[PBE] MgSiSb2 (space group R-3m): density = 5.027 g/cm³, mean distance to the nearest neighbour = 2.853 Å, lattice constant a = 3.939 Å, lattice constant c = 21.82 Å, shortest distance from Mg to another atom = 3.044 Å
[PBE+U] HgVF4 (space group I41md): lattice constant a = 7.172 Å, lattice constant c = 7.528 Å
[PET-MAD-S 1.6 (machine-learned potential)] PtPdBr8 (space group Imm2) (remark: without LO-TO splitting): top optical phonon = 252 cm-1
[BLYP] 15R-zinc(II) sulfide, shear strain of +1.12% between the [1-100] and [0001] directions: hole mass (harmonic mean over directions) = 0.387 m_e, energy relative to the unstrained cell = 0.268 meV/atom, shear stress = 0.352 GPa; vs measured: unstrained ZnS (phase not stated): hole mass = 0.57 m_e (weighted average)
[rev-vdW-DF2] Cu2CdPbO4 (space group P4mm) (remark: doubtful): largest spin moment on one atom = 0.109 μB
[WC] lanthanum aluminum oxide (space group P3m1) (remark: doubtful: it includes the strain energy of another functional's geometry): energy of formation = -2.88 eV/atom; vs measured: La2Al2O6 (R-3c): formation enthalpy = -3588 kJ/mol (298 K)
[PBE] palladium: density of states within about 0.2 eV of the Fermi level = 2.240 states/eV per atom, mean Fermi velocity = 2.764 10⁵ m/s, shear modulus (Hill average) = 44.38 GPa, Young's modulus (Hill average) = 122.4 GPa, elastic constant C11 = 201.8 GPa, elastic constant C12 = 151.9 GPa; vs measured: shear modulus = 43 GPa (polycrystal), Young's modulus = 124 GPa (fcc), C11 = 234.1 GPa (0 K, adiabatic), C12 = 173 GPa (fcc)
[LDA] CdI2-type nickel(IV) oxide (remark: doubtful): mean electronic relative permittivity = 13.56
[PBEsol] SiGe (space group Pmma): lattice constant a = 3.926 Å, lattice constant b = 3.935 Å, lattice constant c = 5.552 Å, density = 3.900 g/cm³, mean distance to the nearest neighbour = 2.388 Å, shortest distance from Ge to its first shell of neighbours = 2.407 Å
[PBE] IrRh (space group P4/mmm), ε_biax = -2.25% in the (001) plane, all other strains zero: density of states within about 0.2 eV of the Fermi level = 1.087 states/eV per atom, mean Fermi velocity = 6.231 10⁵ m/s, energy relative to the unstrained cell = 35.23 meV/atom, mean in-plane stress, positive in tension = -18.44 GPa
[PBEsol] Ni2InBi (space group Pmn21): lattice constant a = 3.990 Å, lattice constant b = 6.434 Å, lattice constant c = 5.280 Å, density = 10.81 g/cm³, mean distance to the nearest neighbour = 2.597 Å, shortest distance from Ni to its first shell of neighbours = 2.525 Å
[PBE+U] Fe2HgP2O8 (space group Fddd): net moment = 0.00 μB/atom
[PBEsol] PdPb2Zn (space group Pmm2): density of states within about 0.2 eV of the Fermi level = 0.378 states/eV per atom
[r²SCAN] KYMnO4 (space group Pbcm): largest spin moment on one atom = 2.760 μB
[PBEsol] Rb4Au7Sn2 (space group R-3m), uniaxially strained by +1.5% along [0001], zero transverse strain: density of states within about 0.4 eV of the Fermi level = 0.252 states/eV per atom, energy relative to the unstrained cell = 1.338 meV/atom, uniaxial stress, positive in tension = 0.971 GPa
[PET-MAD-S 1.6 (machine-learned potential)] TiAlN2 (space group R3m): shear modulus (Hill average) = 103.0 GPa, Young's modulus (Hill average) = 262.6 GPa, elastic constant C11 = 353.9 GPa, elastic constant C12 = 118.0 GPa, elastic constant C13 = 112.4 GPa, elastic constant C33 = 361.9 GPa; vs measured: Ti0.5Al0.5N (alloy): Young's modulus = 450 GPa (film, approximate, sputtered coating, residual stress -1.5 GPa)
[HSE06@PBE] osmium diantimonide (space group Pnnm): calculated smallest direct gap = 1.278 eV
[PBEsol] Ti2GeSi3 (space group C222): volume = 14.3 Å³/atom
[PBE] Pb2CGe (space group P-4m2) (remark: doubtful: it includes the strain energy of another functional's geometry): energy of formation = 0.97 eV/atom
[EAM (force field)] Fe2PdNi (space group P4/mmm): shear modulus (Hill average) = 46.81 GPa, Young's modulus (Hill average) = 127.0 GPa, elastic constant C11 = 173.5 GPa, elastic constant C12 = 133.7 GPa, elastic constant C13 = 133.0 GPa, elastic constant C33 = 180.6 GPa
[HSE06@PBE] SnGe2N4 (space group Imma): calculated band gap = 1.86 eV
[rSCAN] RuIr3Ni2Si3 (space group P3m1): density of states within about 0.2 eV of the Fermi level = 0.651 states/eV per atom
[LDA] TiTaWMo (space group Cmm2), biaxially strained by -0.8% in the (010) plane: density of states within about 0.2 eV of the Fermi level = 1.016 states/eV per atom, energy relative to the unstrained cell = 2.263 meV/atom, mean in-plane stress, positive in tension = -2.622 GPa
[PBEsol] Al6P3AsSb2 (space group Pm): energy of formation = -0.34 eV/atom
[SCAN] rocksalt zirconium monocarbide (space group Fm-3m): volume = 13.0 Å³/atom; vs measured: volume = 12.98 Å³/atom (298 K, diffraction)
[PBEsol] WNi (space group P4/mmm): elastic Debye temperature = 387.9 K
[MACE-MPA-0 (machine-learned potential)] Co2HfSi2 (space group I4/mmm), -4.5% biaxial strain in the (001) plane: volume = 12.9 Å³/atom
[r²SCAN] RuNiAl2 (space group P4/mmm): density of states within about 0.2 eV of the Fermi level = 0.335 states/eV per atom, mean Fermi velocity = 5.493 10⁵ m/s
[r²SCAN] Si7C6Ge (space group Cm), under 4 GPa pressure: longest distance from Si to its first shell of neighbours = 2.289 Å, change in volume = -3.579 %
[PET-OMAD-S (machine-learned potential)] Cd2MgSe3 (space group P3m1): bulk modulus = 49 GPa
[r²SCAN] Ca2TiZrO6 (space group P4/mmm): bulk modulus = 180 GPa
[GFN1-xTB (tight binding)] Ti5C2N3 (space group I4/mmm), uniaxially strained by +3% along [001], zero transverse strain: energy relative to the unstrained cell = 10.87 meV/atom, uniaxial stress, positive in tension = 11.27 GPa